At the LDA level, NaInO2 (space group R-3m) (remark: doubtful) shows a hole eff. mass (directional harmonic avg.) of 1.420 m0.
According to PBE, antifluorite Li2Se (space group Fm-3m) (under 1.5 GPa pressure) has a hole eff. mass (directional harmonic avg.) of 0.560 m0.
According to PW91, ZrSiC2 (space group P3m1) (uniaxially strained by +1.2% along [11-20]) (remark: doubtful) has a hole eff. mass (directional harmonic avg.) of 0.311 m0.
According to PBE+D3(BJ), HAlO2 (space group Pmn21) has a hole eff. mass (directional harmonic avg.) of 1.132 m0.
When CdIn2S4 (Fd-3m) is measured, the hole mass is 0.3 m_e. According to PBEsol, CdIn2S4 (space group Fd-3m) has a hole eff. mass (directional harmonic avg.) of 0.930 m0.
At the PBE level, TiSi2C3 (space group I-4m2) (+3% biaxial strain in the (001) plane, other dimensions held) shows a hole eff. mass (directional harmonic avg.) of 0.750 m0, an E(ε) − E(0) of 25.50 meV per atom and a mean in-plane normal stress in the tension-positive convention of 11.66 GPa.
At the PBEsol level, K4H3F (space group Pm-3m) shows a hole eff. mass (directional harmonic avg.) of 1.114 m0, a VRH shear modulus G of 13.08 GPa, an isotropic Young's modulus in the Voigt–Reuss–Hill (VRH) scheme of 31.94 GPa, a largest normal-mode wavenumber at the simulation cell's Brillouin-zone center of 669.6 cm⁻¹, an energy of mixing ΔE_mix (reference states: KF and KH, both in space group Fm-3m) of 6.544 meV per atom and a polycrystalline Poisson's ratio ν (Hill average) of 0.221.
Measurements on unstrained ZnS (P63mc) find a hole mass of 1.4 m_e (along c, top). According to r2SCAN, hexagonal ZnS (-3% (0001) biaxial strain, out-of-plane dimension fixed) has a hole eff. mass (directional harmonic avg.) of 0.483 m0, an E(ε) − E(0) of 22.55 meV per atom and a mean in-plane normal stress in the tension-positive convention of -6.282 GPa.
At the optB88-vdW level, fluorite CdF2 (space group Fm-3m) shows a hole eff. mass (directional harmonic avg.) of 2.743 m0.
At the PBE level, CaMg2As2 (space group P-3m1) shows a hole eff. mass (directional harmonic avg.) of 0.239 m0.
According to non-SCC DFTB (tight binding), BN (space group F-43m) (biaxially strained by -1% in the (001) plane) has a hole eff. mass (directional harmonic avg.) of 0.631 m0, an E(ε) − E(0) of 2.837 meV per atom and a mean in-plane normal stress in the tension-positive convention of -7.320 GPa.
At the TASK level, m-ZrO2 (remark: doubtful) shows a hole eff. mass (directional harmonic avg.) of 3.010 m0.
At the PBEsol level, NaNCO (space group R3m) (+1.5% biaxial strain in the (0001) plane, other dimensions held) shows a hole eff. mass (directional harmonic avg.) of 2.531 m0, an E(ε) − E(0) of 0.527 meV per atom and a mean in-plane normal stress in the tension-positive convention of 0.665 GPa.
According to LDA, ordered Sc0.5Al0.5N (space group R-3m) (biaxially strained by -1.6% in the (0001) plane) has a hole eff. mass (directional harmonic avg.) of 0.487 m0, an E(ε) − E(0) of 9.282 meV per atom and a mean in-plane normal stress in the tension-positive convention of -10.10 GPa.
At the PBEsol level, ilmenite-type MgTiO3 (remark: doubtful) shows a hole eff. mass (directional harmonic avg.) of 2.355 m0.
At the optB88-vdW level, rock-salt BaSe (space group Fm-3m) shows a hole eff. mass (directional harmonic avg.) of 0.438 m0.
At the rSCAN level, In2AlPSb2 (space group I-4m2) shows a hole eff. mass (directional harmonic avg.) of 0.125 m0.
In the lab, YTaO4 (P2/c) shows a Young's modulus of 182 GPa (film, nanoindentation). At the PBEsol level, YTaO4 (space group I41/amd) shows a hole eff. mass (directional harmonic avg.) of 4.849 m0, a VRH shear modulus G of 42.55 GPa, an isotropic Young's modulus in the Voigt–Reuss–Hill (VRH) scheme of 115.7 GPa, an elastic constant C11 of 242.2 GPa and an elastic constant C12 of 73.19 GPa.
When LiNbO3 (R3c) is measured, the shear modulus is 66.86 GPa (trigonal, single crystal, 298 K, Hill average of single-crystal constants, adiabatic, ultrasonic pulse), the Young's modulus is 170 GPa, the C11 is 203 GPa (single crystal, constant field), the C12 is 53 GPa (single crystal) and the C13 is 75.2 GPa (single crystal). According to PBEsol, ferroelectric LiNbO3 has a hole eff. mass (directional harmonic avg.) of 1.854 m0, a VRH shear modulus G of 66.08 GPa, an isotropic Young's modulus in the Voigt–Reuss–Hill (VRH) scheme of 166.3 GPa, an elastic constant C11 of 200.4 GPa, an elastic constant C12 of 60.86 GPa and an elastic constant C13 of 69.95 GPa.
At the revPBE level, TiSiC2 (space group P-4m2) shows a hole eff. mass (directional harmonic avg.) of 0.760 m0.
According to LDA, wurtzite BP (space group P63mc) (biaxially strained by +2.4% in the (11-20) plane) has a hole eff. mass (directional harmonic avg.) of 0.364 m0.
At the r2SCAN level, AlB2N2P (space group I-4m2) (uniaxially strained by -3.6% along [100]) shows a hole eff. mass (directional harmonic avg.) of 0.330 m0.
According to PBE, cubic antiperovskite K3BrO has a hole eff. mass (directional harmonic avg.) of 1.274 m0.
According to LDA, Zr2N2S (space group P-3m1) has a hole eff. mass (directional harmonic avg.) of 0.410 m0.